Calculations on trigonal Zn5HgSe2Te4 (P3m1) with Stillinger-Weber (force field) yield a bulk modulus B of 62 GPa.

With GGA-PBE, we obtain for CrSi2 (P6422) a bulk modulus B of 196 GPa. In experiments on CrSi2 (P6422), the bulk modulus is 172 GPa (single crystal).

Calculations on cubic ZnS (zinc monosulfide) (F-43m) (same cell size and shape as ZnSe) with PBE+D3(BJ) yield a bulk modulus B of 36 GPa. Experimentally, unstrained ZnS (cubic, F-43m) has a bulk modulus of 77.1 GPa.

Calculations on tetragonal Al4N2AsSb (P-42m) with PET-OMAD-S (machine-learned potential) yield a bulk modulus B of 101 GPa.

With GGA-PBEsol, we obtain for trigonal potassium thallium iodide (KTlI2) (P-3m1) a bulk modulus B of 15 GPa.

With rigid-ion Morse (force field), we obtain for orthorhombic SnSiO4 (Imm2) a bulk modulus B of 84 GPa.

With GGA-PBE, we obtain for cubic perovskite strontium tin oxide a bulk modulus B of 143 GPa.

Calculations on cubic Mn-Ag compound MnAg (Pm-3m) (same cell size and shape as CdAg) with r²SCAN yield a bulk modulus B of 53 GPa.

With PET-OMAD-S (machine-learned potential), we obtain for antifluorite dimagnesium germanide a bulk modulus B of 49 GPa. In experiments on it, the bulk modulus is 54.6 GPa (single crystal, from measured single-crystal elastic constants).

With GGA-PBEsol, we obtain for low quartz (silicon(IV) oxide) a bulk modulus B of 30 GPa. Experimentally, it has a bulk modulus of 38 GPa (trigonal, polycrystal, 293 K).

Calculations on tetragonal lead lanthanum aluminum oxide (PbLaAlO4) (I4mm) with r²SCAN yield a bulk modulus B of 158 GPa.

Calculations on tetragonal CaZrO2I2 (P4mm) with SevenNet-0+D3(BJ) (machine-learned potential) yield a bulk modulus B of 34 GPa.

Calculations on Hf2TiC2O (I4/mmm) with SevenNet-0 (machine-learned potential) yield a bulk modulus B of 232 GPa.

Calculations on Na2O (Pn-3m) (on the lattice of Ag2O) with PET-OMat-S (machine-learned potential) yield a bulk modulus B of 56 GPa. In the lab, unstrained Na2O (Fm-3m) shows a bulk modulus of 55.6 GPa (synchrotron powder X-ray diffraction in a diamond anvil cell).

Calculations on cubic niobium aluminum arsenide (Nb6AlAs) (Pm-3) with GGA-PBEsol yield a bulk modulus B of 182 GPa.

Calculations on orthorhombic Ag-Cd-Pb compound Ag2CdPb (Pmm2) with SevenNet-l3i5 (machine-learned potential) yield a bulk modulus B of 53 GPa.

Calculations on orthorhombic niobium hafnium oxide (Nb3HfO8) (Immm) with MACE-MPA-0 (machine-learned potential) yield a bulk modulus B of 222 GPa.

With PET-OMat-S (machine-learned potential), we obtain for trigonal SnPb2SeTe2 (P-3m1) a bulk modulus B of 41 GPa.

Calculations on monoclinic platinum iridium nickel silicide (PtIrNi2Si4) (Pm) with MACE-MPA-0 (machine-learned potential) yield a bulk modulus B of 177 GPa.

Calculations on Ge7Si3 (R3m) with PET-OMAD-S (machine-learned potential) yield a bulk modulus B of 71 GPa.

Calculations on tetragonal lithium silver tin antimonide (LiAgSnSb2) (P-4m2) with WC yield a bulk modulus B of 48 GPa.

Calculations on monoclinic NaCaBO3 (C2/c) with SevenNet-l3i5+D3(BJ) (machine-learned potential) yield a bulk modulus B of 68 GPa.

With WC, we obtain for rhombohedral Tl2ClBr (R-3m) a bulk modulus B of 24 GPa.

Calculations on trigonal magnesium zinc selenide (MgZnSe2) (P3m1) with PET-MAD-S 1.6 (machine-learned potential) yield a bulk modulus B of 53 GPa.